## monoclinic PtSiS (P2<sub>1</sub>/c, monoclinic)
DFT (r2SCAN) results
atomic volume: 16.8 Å³/atom

## rhombohedral NiFe<sub>2</sub>TcO<sub>6</sub> (R32, rhombohedral)
r2SCAN+U results
atomic volume: 10.3 Å³/atom

## tetragonal KNa<sub>2</sub>AuH<sub>5</sub> (I4/mcm, tetragonal)
DFT (r2SCAN) results
atomic volume: 15.1 Å³/atom

## tetragonal Cs<sub>2</sub>NaLaSb<sub>2</sub> (P-4m2, tetragonal)
DFT (r2SCAN) results
atomic volume: 43.6 Å³/atom

## rhombohedral RhRuF<sub>6</sub> (R-3, rhombohedral)
r2SCAN+rVV10 results
atomic volume: 11.7 Å³/atom

## tetragonal Cs<sub>2</sub>HgPdI<sub>6</sub> (I4/mmm, tetragonal)
r2SCAN+rVV10 results
atomic volume: 40.7 Å³/atom

## LuMgV2O6 (P21)
r2SCAN+U results
atomic volume: 10.3 Å³/atom

## Tl2CdSnTe4 (I-42m)
HSEsol results
atomic volume: 31.8 Å³/atom
lab value: volume 32.02 Å³/atom (175 K, diffraction)